{"compound": "rhombohedral NaNCO", "space_group": "R3m", "system": "+2.4% biaxial strain in the (0001) plane, other dimensions held", "method": "HSE06", "calculated minimum direct band gap [eV]": 5.985}
{"compound": "C16H8Se3", "space_group": "P212121", "system": "on the lattice of C16H8S3", "method": "HSE06+D3(BJ)", "calculated minimum direct band gap [eV]": 3.420, "directional harmonic mean hole mass ⟨1/m_h*⟩⁻¹ [m_e]": 2.826}
{"compound": "Li2O", "space_group": "Pnma", "system": "-0.75% uniaxial strain along [001]", "method": "r2SCAN", "calculated minimum direct band gap [eV]": 6.834}
{"compound": "monoclinic GaAuNa2F6", "space_group": "C2/m", "method": "PBEsol", "calculated minimum direct band gap [eV]": 2.961}
{"compound": "rhombohedral Ir4Sb4TeS3", "space_group": "R3", "method": "PBEsol", "calculated minimum direct band gap [eV]": 1.260}
{"compound": "GaAl3As4", "space_group": "R3m", "system": "-3% biaxial strain in the (0001) plane, other dimensions held", "observed": "unstrained Ga0.25Al0.75As (alloy, F-43m): smallest direct gap 2.42 eV (300 K, Schottky barrier photoresponse)", "method": "HSEsol", "calculated minimum direct band gap [eV]": 2.437}
{"compound": "trigonal Nb2Mg4O9", "space_group": "P3", "method": "PBEsol", "calculated minimum direct band gap [eV]": 2.226}
{"compound": "Ag2GeS3", "space_group": "Cc", "system": "+1.5% biaxial strain in the (001) plane", "observed": "unstrained Ag2GeS3 (Cmc21): smallest direct gap 2.13 eV (powder, UV-vis diffuse reflectance)", "method": "HSE06", "calculated minimum direct band gap [eV]": 1.401}
{"compound": "1T-TiS2", "space_group": "P-3m1", "method": "v2-sregTM", "remark": "doubtful: the gap is so narrow that the bands may be crossed or inverted", "calculated minimum direct band gap [eV]": 0.557}
{"compound": "triclinic InAs7O12", "space_group": "P1", "method": "r2SCAN+D3(BJ)", "calculated minimum direct band gap [eV]": 2.838}
{"compound": "tetragonal BiBa4Te2I", "space_group": "I4/mmm", "method": "LAK", "calculated minimum direct band gap [eV]": 0.835}
{"compound": "Be3N2", "space_group": "P63/mmc", "observed": "Be3N2 (Ia-3): band gap 3.8 eV (film, ellipsometry)", "method": "HSE06", "calculated minimum direct band gap [eV]": 6.195, "directional harmonic mean hole mass ⟨1/m_h*⟩⁻¹ [m_e]": 0.747}
{"compound": "monoclinic Al2Rb2As2O", "space_group": "C2/m", "method": "HSE06", "calculated minimum direct band gap [eV]": 2.624, "optical transition energy (median) [eV]": 5.847}
{"compound": "LiScRhSb", "space_group": "F-43m", "method": "AM05", "calculated minimum direct band gap [eV]": 1.294}
{"compound": "rhombohedral Al7PAs2Sb4", "space_group": "R3m", "system": "at 4 GPa", "method": "r2SCAN0", "calculated minimum direct band gap [eV]": 2.121}
{"compound": "BaWO4", "space_group": "Cmcm", "method": "r2SCAN50", "calculated minimum direct band gap [eV]": 6.474}
{"compound": "monoclinic AlLiSiGeO6", "space_group": "P2", "system": "+1% biaxial strain in the (010) plane, other dimensions held", "method": "GW (G0W0 from HSE06)", "calculated minimum direct band gap [eV]": 8.111}
{"compound": "orthorhombic GeSiO4", "space_group": "Cmmm", "system": "on the lattice of SnSiO4", "method": "GW (G0W0 from r2SCAN)", "calculated minimum direct band gap [eV]": 3.691}
{"compound": "cubic RbTl2AsF6", "space_group": "Fm-3m", "system": "on the lattice of Cs2RbAsF6", "method": "MS-PBEl", "calculated minimum direct band gap [eV]": 3.018}
{"compound": "monoclinic C5H5ClIN", "space_group": "P2_1/m", "system": "-2.25% uniaxial strain along [001]", "method": "HSE06+D3", "calculated minimum direct band gap [eV]": 3.111, "directional harmonic mean hole mass ⟨1/m_h*⟩⁻¹ [m_e]": 3.183}
{"compound": "monoclinic Al2In3As2Sb3", "space_group": "Cm", "system": "-1% biaxial strain in the (001) plane", "method": "HSE06", "calculated minimum direct band gap [eV]": 0.835, "total energy per atom referenced to zero strain [meV per atom]": 1.802, "mean in-plane normal stress in the tension-positive convention [GPa]": -0.972}
{"compound": "tetragonal Al4GaAs5", "space_group": "I-4m2", "method": "DSH", "calculated minimum direct band gap [eV]": 2.353}
{"compound": "tetragonal Ca2Cs2AsSb", "space_group": "P4mm", "method": "SCAN+rVV10", "calculated minimum direct band gap [eV]": 2.029}
{"compound": "rhombohedral Al6GaSb4As3", "space_group": "R3m", "method": "PBEsol0", "calculated minimum direct band gap [eV]": 1.572}
{"compound": "orthorhombic AlB4As3P2", "space_group": "Fmm2", "method": "HSE06", "calculated minimum direct band gap [eV]": 0.829}
{"compound": "tetragonal NbYO4", "space_group": "I4_1/a", "system": "+2% biaxial strain in the (001) plane, other dimensions held", "observed": "unstrained NbYO4 (monoclinic fergusonite, C2/c): band gap 4.55 eV (powder, UV-vis diffuse reflectance)", "method": "PBEsol", "calculated minimum direct band gap [eV]": 3.927}
{"compound": "AlSBr", "space_group": "C2/m", "method": "GW (G0W0 from r2SCAN)", "calculated minimum direct band gap [eV]": 5.767}
{"compound": "monoclinic Lu2C3N6", "space_group": "C2/m", "method": "mTASK", "calculated minimum direct band gap [eV]": 4.509}
{"compound": "monoclinic C6H16I2N2Pd", "space_group": "C2/c", "system": "at 3 GPa", "method": "rVV10", "calculated minimum direct band gap [eV]": 1.501}
{"compound": "rhombohedral InLaSeTe", "space_group": "R3m", "method": "DSH", "calculated minimum direct band gap [eV]": 2.119}
{"compound": "triclinic C9H7N3OS", "space_group": "P-1", "method": "LC-ωPBE", "calculated minimum direct band gap [eV]": 8.925}
{"compound": "LiNbO3-type TiMgO3", "space_group": "R3c", "observed": "TiMgO3 (geikielite, R-3): band gap 3.7 eV", "method": "HLE16", "calculated minimum direct band gap [eV]": 3.415}